First-principles data

r2SCAN+rVV10 run on hexagonal GaN (P6₃/mmc) finished: volume per atom = 15 Å³ per atom; vs expt.: GaN (P63mc): volume 11.52 Å³/atom (diffraction)
PET-MAD-S 1.6+D3(BJ) (machine-learned potential) run on trigonal ordered SnS₁.₂₅Se₀.₇₅ (P3m1) (remark: without LO-TO splitting) finished: top zone-centre optical mode = 354 cm⁻¹
DFT (PBEsol) run on FeMnPtNi (P2/m) (remark: not the ground state) finished: mean Mn-site bond distance (CN = 12) = 2.584 Å
DFT-LDA run on dhcp Al (remark: without LO-TO splitting) finished: top zone-centre optical mode = 325 cm⁻¹
MACE-MPA-0 (machine-learned potential) run on orthorhombic W₂MoO₉ (Cmmm), uniaxial strain ∥ [001]: -0.75% finished: energy relative to the unstrained structure = 1.400 meV atom⁻¹, stress along the uniaxial loading direction (positive for tension) = -3.868 GPa
RPBE run on tetragonal YSi₂VO₈ (I4̄m2), at the lattice parameters of InSi₂VO₈ (remark: doubtful) finished: electron effective mass m* = 2.74 m₀
DFT (PBE) run on fcc Ru finished: incompressibility = 304 GPa; vs expt.: Ru (P63/mmc): bulk modulus 316 GPa
DFT-LDA run on WMo3N4 (P-6m2), -3% uniaxial strain along [0001] finished: density of states within about 0.2 eV of the Fermi energy = 0.364 states/eV per atom, energy relative to the unstrained structure = 20.87 meV atom⁻¹, stress along the uniaxial loading direction (positive for tension) = -22.60 GPa
r2SCAN meta-GGA run on monoclinic W₂Ru₂GeSi₇ (Pm) (remark: doubtful: it includes the strain energy of another functional's geometry) finished: E_f = -0.2 eV per atom
LAK run on trigonal NiBr₂ (P3̄m1) finished: magnetic moment = 0.7 μ_B/atom
TPSS run on orthorhombic MnFeNi (Imm2) (remark: doubtful: the average over energy may be far from the value at the Fermi level itself, and can even change the other way) finished: density of states within about 0.2 eV of the Fermi energy = 1.456 states/eV per atom
DFT (PBE) run on orthorhombic ordered Mg₀.₅Cd₀.₅F₂ (Cmmm), biaxial ε∥ = +0.5%, (001) plane finished: volume per atom = 14 Å³ per atom
DFT (PBEsol) run on tetragonal TeSe (I4/mmm) finished: density of states within about 0.4 eV of the Fermi energy = 0.567 states/eV per atom
r2SCAN meta-GGA run on Lu2Ge2O5 (P-3m1), at 8 GPa finished: electron effective mass m* = 0.38 m₀
DFT-LDA run on B2 ScPt finished: incompressibility = 163 GPa
MACE-MPA-0 (machine-learned potential) run on cubic Lu₂ZnS₄ (Fd3̄m), at the lattice parameters of Lu₂CdS₄ finished: Hill-averaged shear modulus GH = 28.92 GPa, Young's modulus (Voigt–Reuss–Hill average) = 71.96 GPa, second-order elastic constant C11 = 79.80 GPa, second-order elastic constant C12 = 30.40 GPa, second-order elastic constant C44 = 32.13 GPa, νH = 0.244
r2SCAN meta-GGA run on orthorhombic BaSrZr₂O₆ (Cmmm) (remark: doubtful: it includes the strain energy of another functional's geometry) finished: relative total energy (Fm3̄m phase taken as zero) = -6.08 meV atom⁻¹
DFT (PBEsol) run on orthorhombic TiSiO₄ (Cmmm) finished: electron effective mass m* = 0.82 m₀
DFT (PBEsol) run on rhombohedral SrCu₃AuSb₂ (R3m) finished: theoretical density = 8.662 g cm⁻³, nearest-neighbor distance averaged over all atoms = 2.717 Å, unit-cell parameter a = 4.380 Å, unit-cell parameter c = 24.88 Å, average first-shell bond length around the Cu site = 2.801 Å
r2SCAN meta-GGA run on cubic BaSe (Fm3̄m), at the lattice parameters of BaTe finished: incompressibility = 15 GPa; vs expt.: unstrained BaSe (NaCl type, Fm-3m): bulk modulus 36 GPa (mean cation polyhedral modulus, equals crystal's by symmetry)
HSE06 hybrid DFT run on cubic WGeO₄ (F4̄3m), at 1.5 GPa finished: calculated electronic band gap = 3.7 eV
DFT-LDA run on orthorhombic CrPbO₄ (Cmmm), biaxial ε∥ = -0.5%, (001) plane finished: magnetic moment = 0.3 μ_B/atom
PET-MAD-S 1.6 (machine-learned potential) run on orthorhombic ordered Sn₀.₅Si₀.₅O₂ (Pmn2₁), biaxial ε∥ = -1.2%, (001) plane finished: energy relative to the unstrained structure = 3.556 meV atom⁻¹, direction-averaged in-plane stress σip (positive for tension) = -4.791 GPa
r2SCAN meta-GGA run on Co4HfZrV4 (Cmmm) (remark: doubtful: it includes the strain energy of another functional's geometry) finished: E_f = 0.1 eV per atom